Calculated properties

formula & symmetry & case & method & remark & result & expt. \\
\hline
tetragonal Ti4MoCu3 & P4/mmm, #123 & - & PBEsol+SOC & - & net magnetic moment μ 0.23 μ_B/atom & - \\
monoclinic Hf2Sn2Se5S3 & Cm, #8 & - & rVV10 & - & directionally averaged hole effective mass (harmonic mean) 0.728 mₑ; modulus of rigidity (Hill average) 18.20 GPa; aggregate Young's modulus Y (VRH) 46.41 GPa; highest phonon frequency at q = 0 for the cell used in the calculation 291.9 cm^-1; alloy formation enthalpy from the P3m1 parent compounds HfSnS4 and HfSnSe4 -5.113 meV per atom; VRH Poisson's ratio 0.275 & - \\
zinc-blende indium monobismuthide & - & - & r²SCAN & - & highest phonon frequency at q = 0 for the cell used in the calculation 144.3 cm^-1; VRH Poisson's ratio 0.301; longitudinal sound speed in the polycrystalline material 2.894 km s⁻¹; polycrystalline shear wave velocity 1.543 km s⁻¹; elastic Debye temperature θ_D 151.9 K & InBi (P4/nmm): Debye temperature 120 K (single crystal, calorimetric, adiabatic heat-pulse calorimetry) \\
orthorhombic Ga2SeTe2 & Imm2, #44 & - & HISS & - & calculated VBM–CBM gap 2.28 eV & Ga2SeTe2 (defect zincblende with ordered vacancy planes, F-43m): band gap 1.22 eV (optical transmission and reflectance) \\
tetragonal FeRh3Al2 & P4/mmm, #123 & uniaxial [100] strain of -1.5% & PBEsol & - & net magnetic moment μ 0.68 μ_B/atom & - \\
trigonal BiSeCl (bismuth selenide chloride) & P3m1, #156 & - & HSE06+D3 & - & lowest zone-centre optic mode frequency (negative when imaginary) 91.93 cm^-1 & - \\
hexagonal zinc telluride & P6_3mc, #186 & - & PBEsol on HSE06 bands with spin–orbit coupling & - & μ_h (⊥ c, 300 K) 179.9 cm² V⁻¹ s⁻¹; μ_h (∥ c, 300 K) 90.93 cm² V⁻¹ s⁻¹; μ_h (strain-plane average, 300 K) 179.9 cm² V⁻¹ s⁻¹; μ_h (300 K, perpendicular to the strained plane) 90.93 cm² V⁻¹ s⁻¹ & ZnTe (F-43m): hole mobility 100 cm²/(V s) (298 K); ZnTe (zinc blende, F-43m): hole mobility 100 cm²/(V s) (approximate) \\
tetragonal Pt4Pd3Al & I4/mmm, #139 & - & HSE06 & - & lowest zone-centre optic mode frequency (negative when imaginary) 74.71 cm^-1 & - \\
tetragonal ordered Cs0.5K1.5S & P-4m2, #115 & - & DD-RSH-CAM & - & calculated VBM–CBM gap 4.08 eV & - \\
hexagonal LaLuO3 (lanthanum lutetium oxide) & P-6m2, #187 & - & PET-MAD-S 1.6 (machine-learned potential) & - & V/N 19.8 Å³/atom & - \\
MgZn2O3 & Immm & - & LDA & - & enthalpy of formation -1.85 eV atom⁻¹ & - \\
rhombohedral LiScAlBiO6 & R3, #146 & uniaxial [1-100] strain of -1.5% & PET-OMat-S (machine-learned potential) & - & V/N 11.3 Å³/atom & - \\
rhombohedral Ti3N2 & R-3m, #166 & in the unit cell of Hf3N2 & revTPSS & - & calculated VBM–CBM gap 0.00 eV & - \\
cubic TiIrZnAl & F-43m, #216 & - & r²SCAN & doubtful & lattice thermal conductivity (κ_xx + κ_yy + κ_zz)/3 at 300 K 8.224 W m⁻¹ K⁻¹; lattice thermal conductivity (κ_xx + κ_yy + κ_zz)/3 at 300 K with one isotope per element 8.449 W m⁻¹ K⁻¹ & - \\
Sn2SiC & Cm & - & GAM & - & electronic DOS in a window of about ±0.4 eV centered on the Fermi energy 0.107 states/eV per atom & - \\
orthorhombic Ta2MoCu6Al3 & Cmmm, #65 & - & vdW-DF3-opt1 & - & electronic DOS in a window of about ±0.4 eV centered on the Fermi energy 0.414 states/eV per atom & - \\
tetragonal Ir2PdGa3 & P4/mmm, #123 & - & r²SCAN & without LO-TO splitting & top zone-centre optical mode 245 cm^-1 & - \\
cubic LiZrRuP & F-43m, #216 & - & r²SCAN & - & lattice thermal conductivity (κ_xx + κ_yy + κ_zz)/3 at 300 K 7.877 W m⁻¹ K⁻¹; lattice thermal conductivity (κ_xx + κ_yy + κ_zz)/3 at 300 K with one isotope per element 8.072 W m⁻¹ K⁻¹ & - \\
triclinic ZnGa2Se2Te2 & P1, #1 & - & r²SCAN & - & conduction-band effective mass 0.16 mₑ & - \\
Nb2MoPd & P4/mmm & - & PET-MAD-S 1.6 (machine-learned potential) & - & lowest zone-centre optic mode frequency (negative when imaginary) 119.2 cm^-1 & - \\
tetragonal Fe3CoPt2 & P4/mmm, #123 & - & rVV10 & - & net magnetic moment μ 1.77 μ_B/atom & - \\
hexagonal Zr5In & P-62m, #189 & - & PET-OMat-S (machine-learned potential) & - & modulus of rigidity (Hill average) 43.48 GPa; aggregate Young's modulus Y (VRH) 112.4 GPa; C11 149.0 GPa; C12 50.40 GPa; C13 63.44 GPa; C33 163.2 GPa & - \\
tetragonal MnZn3N & P4/mmm, #123 & - & HSE06 & - & net magnetic moment μ 0.77 μ_B/atom & - \\
orthorhombic ordered In0.75Ga0.25Sb & Amm2, #38 & - & LDA & - & calculated VBM–CBM gap 0.00 eV & - \\